Q: What does PBE give for magnesium molybdate in F-43m, No. 216?
A: The E_form is -2.3 eV/atom.
In experiments on MgMoO4 (C2/m), the formation enthalpy is -335.5 kcal/mol (298 K).

Q: What does r²SCAN+U give for CuIn2TiO6 in Pmma?
A: The density ρ is 6.16 g/cc and the decomposition energy ΔE_d (compound minus competing phases) is 25 meV/atom.

Task: estimate the r²SCAN result for CePtSi2 in Cmcm.
Answer: maximum local magnetic moment 0.87 μB, magnetization 0.00 T, abs((N_↑ − N_↓)/(N_↑ + N_↓)) at E_F 0.0 % and energy gain of the FM state over the most stable alternative spin configuration -7 meV per magnetic atom
In experiments on it, the ordered moment is 0.45 μB (for Ce, averaged over a spin-density wave, at 0.3 K, by neutron diffraction, on a polycrystal).

Q: What does PBE give for ScNi3Si2 in P6/mmm, No. 191?
A: The average volume per atom is 13 A^3/atom.

Q: What does r²SCAN give for Cu2O(SO4) in Fddd?
A: The decomposition energy ΔE_d (compound minus competing phases) is 39 meV/atom.

Task: estimate the PBE result for C14 ScRu2.
Answer: average volume per atom 16 A^3/atom

Task: estimate the r²SCAN+rVV10 result for RbSnIO6 in P6322, No. 182.
Answer: E_form -1.2 eV/atom

Task: estimate the r²SCAN result for BaPt2Ag3 in P6/mmm, No. 191.
Answer: density ρ 11.19 g/cc, decomposition energy ΔE_d (compound minus competing phases) 116 meV/atom, energy of cohesion 3.98 eV/atom and DOS(E_F) 0.28 per eV per atom

Task: estimate the r²SCAN result for TlCrO2 in R-3m, No. 166.
Answer: average volume per atom 13 A^3/atom

Task: estimate the r²SCAN+rVV10 result for cubic perovskite CsCdBr3 in Pm-3m.
Answer: calculated direct band gap 1.86 eV
As measured, CsCdBr3 (P63/mmc) has an optical gap of 4.1 eV (experimental value quoted from earlier work).

Task: estimate the r²SCAN+rVV10 result for Na2MgCl4 in Pbam, No. 55.
Answer: E_form -2.2 eV/atom

Task: estimate the r²SCAN+rVV10 result for KAg2Br3 in Immm, No. 71.
Answer: density ρ 4.83 g/cc, decomposition energy ΔE_d (compound minus competing phases) 36 meV/atom and energy of cohesion 2.87 eV/atom